When Cs3RbN6Br2 in P4 is calculated with SCAN+rVV10, the cell volume per atom is 25.9 A^3/atom.

When Y$_2$Sc in Cmcm is calculated with HSE06, the cell volume per atom is 30.8 A^3/atom.

When ordered CaSe$_{0.5}$Te$_{0.5}$ in P$\bar{6}$m2 is calculated with PET-OMAD-S (machine-learned potential), the cell volume per atom is 34.9 A^3/atom.

We ran HISS+SOC on Ba2Au2Ag2SnGe3 in C2 and found that its cell volume per atom is 23.6 A^3/atom.

When La$_6$LuScO$_2$ in Fm$\bar{3}$m (-1% biaxial strain in the (001) plane) is calculated with HISS+SOC, the cell volume per atom is 27.4 A^3/atom.

When defect stannite ZnIn2Se4 in I-42m is calculated with N12, the cell volume per atom is 27.2 A^3/atom. Experiment gives ZnIn2Se4 (I-4) a volume of 26.60 Å³/atom (diffraction).

We ran r²SCAN+D3(BJ)-ATM+SOC on Sr2ZnAl in R3m and found that its cell volume per atom is 35.4 A^3/atom.

We ran r2SCAN on Sr$_2$Hf$_3$S$_8$ in C2/m (at 2 GPa) and found that its cell volume per atom is 24.7 A^3/atom.

When CsNbO$_3$ in P4mm is calculated with r2SCAN, the cell volume per atom is 18.1 A^3/atom. As measured, CsNbO3 (P21/c) has a volume of 18.67 Å³/atom (diffraction).

When CaIn2Zn2 in Fmmm is calculated with rMS-RPBEl, the cell volume per atom is 22.8 A^3/atom.

We ran SevenNet-0 (machine-learned potential) on YSc$_2$In$_3$S$_6$ in C2/m and found that its cell volume per atom is 24.1 A^3/atom.

When Cs3TaS2Se2 in Fmm2 (-2% biaxial strain in the (001) plane) is calculated with r2SCAN, the cell volume per atom is 38.4 A^3/atom.